Simulation summary

* orthorhombic Co5NiAl6 [Cmmm, No. 65]: PET-OMat-S (machine-learned potential) average volume per atom 11.7 Å³/atom
* triclinic Cu2ZnGeS3Te [P1, No. 1], pressurized to 4 GPa: PET-OMat-S+D3(BJ) (machine-learned potential) average volume per atom 19.1 Å³/atom
* orthorhombic Fe2PtPdNi4 [Pmm2, No. 25]: EAM (force field) average volume per atom 11.9 Å³/atom
* tetragonal ZnAt2 [I-42d, No. 122]: r2SCAN average volume per atom 41.8 Å³/atom
* orthorhombic Hg5SnSe5Te [Pmm2, No. 25]: r2SCAN average volume per atom 32.0 Å³/atom
* tetragonal HgAl2Te4 [P-42m, No. 111]: PBEsol average volume per atom 31.7 Å³/atom
* orthorhombic Li3PSe4 (lithium tetraselenophosphate) [Pmn21, No. 31]: PBEsol average volume per atom 22.6 Å³/atom
* Rb2KAs [P63/mmc], -0.5% biaxial strain in the (0001) plane: PBEsol average volume per atom 39.4 Å³/atom
* orthorhombic CaLaAuSSe2 [Cmcm, No. 63], pressurized to 6 GPa: PBEsol average volume per atom 21.9 Å³/atom
* rhombohedral Sc5AlGaN7 [R3m, No. 160]: r2SCAN average volume per atom 10.7 Å³/atom
* orthorhombic Ba3SiS [Imma, No. 74]: LDA average volume per atom 37.8 Å³/atom
* rhombohedral MgB2GeO6 [R-3, No. 148]: LDA average volume per atom 8.5 Å³/atom
* trigonal Cd3Hg2ZnTe6 [P3m1, No. 156], (0001) plane strained biaxially by +0.8%: HSE06 average volume per atom 34.7 Å³/atom
* cubic ScNi2Sb [Fm-3m, No. 225]: SevenNet-0 (machine-learned potential) average volume per atom 15.1 Å³/atom
* orthorhombic Nb5Ru [Cmmm, No. 65]: SevenNet-l3i5 (machine-learned potential) average volume per atom 17.7 Å³/atom
* tetragonal LaPtAuIn2 [P4/nmm, No. 129]: PBEsol average volume per atom 22.8 Å³/atom
* tetragonal V7Ru [I4/mmm, No. 139]: PBEsol average volume per atom 12.9 Å³/atom
* orthorhombic InGa5Al2P2As6 [Fmm2, No. 42], (001) plane strained biaxially by -4.5%: r2SCAN average volume per atom 21.6 Å³/atom
* NiAs-type titanium monoantimonide [P63/mmc, No. 194]: PBEsol average volume per atom 21.3 Å³/atom; vs experiment: volume 22.91 Å³/atom (diffraction)
* rhombohedral BaCuZnAl [R3m, No. 160]: SevenNet-0 (machine-learned potential) average volume per atom 24.4 Å³/atom
* tetragonal ScTi3P2 [I4mm, No. 107]: PBEsol average volume per atom 15.1 Å³/atom
* orthorhombic CO2 (carbon dioxide) [Pbcn, No. 60], pressurized to 1.5 GPa: HSE06+D3 average volume per atom 13.5 Å³/atom; vs experiment: CO2 (Pa-3) at ambient pressure: volume 14.82 Å³/atom (150 K, diffraction)
* monoclinic SrGe2I6 [C2/m, No. 12], (001) plane strained biaxially by +1%: LDA average volume per atom 36.6 Å³/atom
* rhombohedral CaNiF6 [R-3, No. 148], (11-20) plane strained biaxially by +3.6%: HSE06 average volume per atom 14.5 Å³/atom
* C2HCl5 [Pnma], at 1.5 GPa: PET-OMat-S+D3(BJ) (machine-learned potential) average volume per atom 19.2 Å³/atom
* triclinic NS2 [P-1, No. 2], pressurized to 4.5 GPa: rVV10 average volume per atom 15.9 Å³/atom
* Rb4NaI5 [Immm]: PET-OMat-S+D3(BJ) (machine-learned potential) average volume per atom 45.5 Å³/atom
* tetragonal Ta5AgIn4 [P4/mmm, No. 123], pressurized to 8 GPa: r2SCAN average volume per atom 18.1 Å³/atom
* rhombohedral Co2Pt5Ru3Si5 [R3m, No. 160]: PBEsol average volume per atom 15.2 Å³/atom
* rhombohedral HgSc4P4Te [R3m, No. 160]: MS0 average volume per atom 20.7 Å³/atom
* orthorhombic KNaTa2O6 [Amm2, No. 38], (001) plane strained biaxially by +4.5%: PBEsol average volume per atom 13.2 Å³/atom
* La3ZnO [Pm-3m]: PBEsol average volume per atom 24.2 Å³/atom